DFT results

Crystal; Space group; System; Method; Result; experiment
CsCuZrS₃; Cmcm; -; HSE; calculated smallest direct band-gap energy E_g,dir 1.50 eV; band gap 1.42 eV (diffuse reflectance)
NaCu₄Sb₂; R-3m; -; r2SCAN+rVV10; formation energy from the elements -0.11 eV/atom; -
InTaS₃I; P2₁; -; r2SCAN+rVV10; "density 5.23 g cm⁻³; decomposition energy (negative if stable) 50 meV atom⁻¹; cohesive energy 4.52 eV/atom; N(E_F) 0.29 per eV per atom"; -
Sc₂VSi₂; Immm; -; GGA-PBE; magnetic moment per atom 0.49 Bohr magnetons per atom; -
U₄CoGa₁₂; Im-3m; -; r²SCAN; "density 9.82 g cm⁻³; decomposition energy (negative if stable) -22 meV atom⁻¹; cohesive energy 3.98 eV/atom; N(E_F) 0.26 per eV per atom"; -
AcTh₂PS₄; P2₁2₁2₁; -; r2SCAN+rVV10; atomic volume 24.4 A^3/atom; -
Co₂(AsO₄)Cl; P2₁/m; -; GGA-PBE; formation energy from the elements -0.91 eV/atom; -
Ru₂SiP; P2₁; no spin; r²SCAN; atomic volume 13.6 A^3/atom; -
KFe3OF8; P4/mmm; -; r2SCAN+U; atomic volume 13.7 A^3/atom; -
Na₂MnO₃; C2/m; -; r2SCAN+U; calculated bandgap 2.60 eV; -
NaMnSe2; Pm; -; r²SCAN; calculated smallest direct band-gap energy E_g,dir 0.64 eV; -
B₃As; R3; -; r²SCAN; formation energy from the elements -0.02 eV/atom; -